Computed values

Formula & Symmetry & Case & Functional & Remark & Result & measured \\
\hline
MoNbN2 & No. 8 & - & PET-MAD-S 1.6 (machine-learned potential) & - & cell volume per atom 10.4 A^3/atom & - \\
L11 CuNi & No. 166 & - & PBE & - & net magnetization 0.10 Bohr magnetons per atom & - \\
Nb5Ta3N8 & No. 156 & (0001)-plane biaxial strain: -0.8% & r²SCAN & - & out-of-plane strain normal to (0001) 0.283 % & - \\
WMoO6 & No. 38 & - & PBEsol & doubtful & directional harmonic mean hole mass ⟨1/m_h*⟩⁻¹ 1.621 mₑ & - \\
B2NP & P-6m2 & on the lattice of B2NAs & LDA & doubtful & G_H 24.99 GPa; E_VRH 66.94 GPa; stiffness matrix element C11 253.1 GPa; stiffness matrix element C12 231.7 GPa; stiffness matrix element C13 -10.41 GPa; stiffness matrix element C33 39.75 GPa & - \\
MoSTe & R3m & - & GW (G0W0@PBE) & - & calculated E_g (direct) 1.815 eV & - \\
Sn8SSe5Te2 & No. 6 & - & rev-vdW-DF2 & - & volumetric mass density 5.951 g cm⁻³; average nearest-neighbor distance 2.790 Å; a-axis lattice constant 4.575 Å; lattice parameter b 4.235 Å; lattice constant c 23.50 Å; lattice parameter β (conventional cell) 90.25 ° & - \\
Ru2Co4InAl & R-3m & - & MACE-MPA-0 (machine-learned potential) & without LO-TO splitting & ω_max(Γ) 325 cm⁻¹ & - \\
Mo3Co & Pm-3n & on the lattice of Mo3Ir & PBEsol & doubtful & near-Fermi-level density of states (DOS, window half-width ≈ 0.2 eV) 1.154 states/eV per atom & - \\
orthorhombic BaCl2 & - & - & PBE+D3(BJ) & - & cell volume per atom 29.1 A^3/atom & volume 29.24 Å³/atom (diffraction) \\
Ge2SiN4 & No. 9 & - & GLLB-SC & - & calculated E_g (direct) 4.388 eV & - \\
Ge7Sn & No. 156 & - & PBE & - & a-axis lattice constant 4.154 Å; lattice constant c 13.61 Å; volumetric mass density 5.121 g cm⁻³; average nearest-neighbor distance 2.517 Å; minimum first-shell coordination distance d_min of Sn 2.607 Å; maximum distance from Sn to its first-shell neighbors 2.692 Å & - \\
NiSe & P42/mmc & - & PBEsol & without LO-TO splitting & ω_max(Γ) 316 cm⁻¹ & - \\
Ti2CuLaO6 & No. 123 & - & MACE-MPA-0 (machine-learned potential) & - & stiffness matrix element C44 27.04 GPa & - \\
GaAgO2 & No. 123 & - & LDA & - & cell volume per atom 12.2 A^3/atom & GaAgO2 (Pna21): volume 13.59 Å³/atom (293 K, diffraction) \\
senarmontite (Sb2O3) & - & (001)-plane biaxial strain: +0.5% & MACE-MPA-0+D3(BJ) (machine-learned potential) & - & cell volume per atom 17.7 A^3/atom & unstrained Sb2O3 (Fd-3m): volume 17.10 Å³/atom (diffraction) \\